Computed values

formula	space group	case	experiment	functional	remark	highest Γ-point phonon frequency [cm⁻¹]
Zn6TiMg	P4/mmm	-	-	GGA-PBEsol	without LO-TO splitting	270
Al2AgTi	Fm-3m	-	-	N12	without LO-TO splitting	268
In2MgSeS3	P1	-	-	GGA-PBEsol	without LO-TO splitting	342
InCu2	C2/c	-	-	HSE	without LO-TO splitting	201
Zn5S2Se2Te	R3m	(10-10) in-plane biaxial strain of -1.5%	-	GGA-PBEsol	without LO-TO splitting	336
CuMoTiZr	F-43m	-	-	EAM (force field)	without LO-TO splitting	226
MgI2	R-3m	-	-	r2SCAN+D3(BJ)	without LO-TO splitting	265
gallium oxide (Ga2O3)	R-3	-	Ga2O3 (C2/m): highest zone-centre phonon 767 cm⁻¹ (at room temperature, by Raman scattering, on a single crystal)	GGA-PBEsol	without LO-TO splitting	663
NbTiSb	I4/mmm	-	-	GGA-PBEsol	without LO-TO splitting	263
HgCdZn2S3Se	Amm2	(100) in-plane biaxial strain of +0.75%	-	r²SCAN	without LO-TO splitting	296
Mo2P3	P-6m2	(0001) in-plane biaxial strain of +2.25%	-	PET-MAD-S 1.6 (machine-learned potential)	without LO-TO splitting	545
VZr2N3	Immm	-	-	MACE-MPA-0 (machine-learned potential)	without LO-TO splitting	526
AuLuSi	P63mc	-	-	MACE-MPA-0 (machine-learned potential)	without LO-TO splitting	272
strontium aluminate (SrAl2O4)	Pnma	pressurized to 5 GPa	-	GGA-PBEsol	without LO-TO splitting	766
Rh2Y2Sb	Immm	-	-	GGA-PBEsol	without LO-TO splitting	200
Al4Co5Ge	P4/mmm	uniaxial strain ∥ [001]: -0.5%	-	r²SCAN	doubtful: the run may have ended in a false, metastable or unconverged electronic or spin state; without LO-TO splitting	395